DFT results

According to PET-OMat-S (machine-learned potential), La2Mn2N3Cl3 in P-6m2 has a cell volume per atom of 19.8 Å3/atom.

According to Stillinger-Weber (force field), ordered Hg0.4Zn0.6S0.8Se0.2 in No. 160 has a cell volume per atom of 22.5 Å3/atom.

At the DFT-LDA level, xenotime YPO4 in I41/amd shows a cell volume per atom of 11.5 Å3/atom. Experiment gives it a volume of 11.94 Å³/atom (diffraction).

At the GGA-PBE level, CrMo2N6Ta3 in No. 12 (-0.75% biaxial strain in the (001) plane) shows a cell volume per atom of 10.1 Å3/atom.

At the PBE+D3(BJ) level, 1T-HfS2 in P-3m1 shows a cell volume per atom of 21.5 Å3/atom.

According to r²SCAN, Sn2Sr3Te7 in No. 139 (at 2 GPa) has a cell volume per atom of 34.6 Å3/atom.

According to GGA-PBE, BiNO2Sr in No. 140 has a cell volume per atom of 16.1 Å3/atom.

At the r²SCAN level, β-N4Si3 shows a cell volume per atom of 10.4 Å3/atom. In the lab, it shows a volume of 10.39 Å³/atom (200 K, diffraction).

At the PET-MAD-S 1.6 (machine-learned potential) level, Zn4Se3Te in P3m1 shows a cell volume per atom of 24.2 Å3/atom.

According to vdW-DF, AgCoNi in No. 156 (-2.25% uniaxial strain along [0001]) (remark: doubtful) has a cell volume per atom of 14.0 Å3/atom.

At the PET-OMAD-S (machine-learned potential) level, InGa2AlSb4 in Pmm2 (-1.5% uniaxial strain along [100]) shows a cell volume per atom of 29.9 Å3/atom.

At the MACE-MPA-0 (machine-learned potential) level, RbSn2Sb3O12 in R-3 shows a cell volume per atom of 17.4 Å3/atom.

At the PET-OMat-S (machine-learned potential) level, CoNi2Pd in No. 12 shows a cell volume per atom of 12.0 Å3/atom.

According to Stillinger-Weber (force field), ordered Cd0.5Zn0.5S0.75Se0.25 in No. 156 (+3% biaxial strain in the (0001) plane) has a cell volume per atom of 24.0 Å3/atom.

According to rev-vdW-DF2, Sn6C in P-31c has a cell volume per atom of 23.8 Å3/atom.

At the r²SCAN level, Al2InN6Sc3 in No. 25 shows a cell volume per atom of 10.7 Å3/atom.